Calculated properties

## monoclinic TiAsO₄ [Cm, #8]
r²SCAN+U results
computed smallest direct gap: 3.24 eV

## monoclinic stannous pyrophosphate (Sn₂P₂O₇) [C2/c, #15]
DFT-HSE06 results
computed smallest direct gap: 3.39 eV
bandgap calculated with spin–orbit coupling (SOC): 3.34 eV
computed smallest direct gap including spin–orbit coupling (SOC): 3.34 eV

## orthorhombic K₂PdBrCl₃ [Amm2, #38]
DFT-HSE06 results
computed smallest direct gap: 2.73 eV
bandgap calculated with spin–orbit coupling (SOC): 2.69 eV

## monoclinic CrRhCl₆ [C2, #5]
r²SCAN+U+rVV10 results
computed smallest direct gap: 2.07 eV

## monoclinic NaBaSbSe₃ [P2₁/c, #14]
DFT-HSE06 results
computed smallest direct gap: 2.21 eV
bandgap calculated with spin–orbit coupling (SOC): 2.17 eV
computed smallest direct gap including spin–orbit coupling (SOC): 2.17 eV

## (H3O)2KAlF6 [Pa-3]
DFT-HSE06 results
computed smallest direct gap: 9.37 eV
bandgap calculated with spin–orbit coupling (SOC): 9.33 eV

## orthorhombic CsFeS₂ [Immm, #71]
DFT-HSE06 results
computed smallest direct gap: 2.78 eV

## orthorhombic Cs₂NaCl₃ [Cmcm, #63]
DFT-HSE06 results
computed smallest direct gap: 6.23 eV
bandgap calculated with spin–orbit coupling (SOC): 6.21 eV

## hexagonal erbium hydroxide (Er(OH)₃) [P6₃/m, #176]
DFT-r2SCAN results
remark: 4f levels left out
computed smallest direct gap: 4.37 eV

## orthorhombic TlAg₂AsSe₄ [I222, #23]
DFT-HSE06 results
computed smallest direct gap: 0.91 eV
bandgap calculated with spin–orbit coupling (SOC): 0.56 eV
computed smallest direct gap including spin–orbit coupling (SOC): 0.92 eV

## monoclinic K₃Mg₂PaS₆ [C2/m, #12]
DFT-HSE06 results
computed smallest direct gap: 3.46 eV
bandgap calculated with spin–orbit coupling (SOC): 3.29 eV
computed smallest direct gap including spin–orbit coupling (SOC): 3.29 eV

## triclinic C₉H₁₈Cl₄N₃O₂P₃ [P1̄, #2]
DFT-HSE06 results
computed smallest direct gap: 5.86 eV
bandgap calculated with spin–orbit coupling (SOC): 5.86 eV

## LaBS3 [P21/m]
DFT-HSE06 results
computed smallest direct gap: 2.24 eV
bandgap calculated with spin–orbit coupling (SOC): 2.22 eV
expt.: LaBS3 (Pna21): band gap = 2.9 eV (powder, diffuse reflectance)

## Cs3AgO2 [Pnnm]
DFT-HSE06 results
computed smallest direct gap: 2.86 eV
bandgap calculated with spin–orbit coupling (SOC): 2.84 eV

## BaLaMgRuO6 [I-4]
DFT-HSE06 results
computed smallest direct gap: 2.59 eV

## PaOIBr [R3m]
DFT-HSE06 results
computed smallest direct gap: 2.05 eV

## monoclinic GaHCl₂ [C2/c, #15]
DFT-HSE06 results
computed smallest direct gap: 6.27 eV
bandgap calculated with spin–orbit coupling (SOC): 6.19 eV

## tetragonal Cs₂WBr₄F₂ [I4/mmm, #139]
DFT-HSE06 results
computed smallest direct gap: 1.79 eV
bandgap calculated with spin–orbit coupling (SOC): 1.76 eV

## rhombohedral LiMg₂AtO₆ [R3, #146]
DFT-HSE06 results
computed smallest direct gap: 3.05 eV
bandgap calculated with spin–orbit coupling (SOC): 2.99 eV
computed smallest direct gap including spin–orbit coupling (SOC): 3.08 eV

## triclinic C₂₄H₃₈N₈O₈ [P1̄, #2]
DFT-HSE06 results
computed smallest direct gap: 3.51 eV
bandgap calculated with spin–orbit coupling (SOC): 3.42 eV

## monoclinic AgBi₃O₆ [P2₁/c, #14]
DFT-r2SCAN results
computed smallest direct gap: 1.34 eV
bandgap calculated with spin–orbit coupling (SOC): 1.25 eV

## C24H20N2O10 [P1]
DFT-HSE06 results
computed smallest direct gap: 3.28 eV
bandgap calculated with spin–orbit coupling (SOC): 3.26 eV

## monoclinic TlTiSnCl₆ [C2/c, #15]
r²SCAN+U+rVV10 results
computed smallest direct gap: 1.68 eV
bandgap calculated with spin–orbit coupling (SOC): 1.61 eV

## monoclinic LiNpCl₅ [C2/c, #15]
r²SCAN+rVV10 results
computed smallest direct gap: 1.45 eV
bandgap calculated with spin–orbit coupling (SOC): 1.34 eV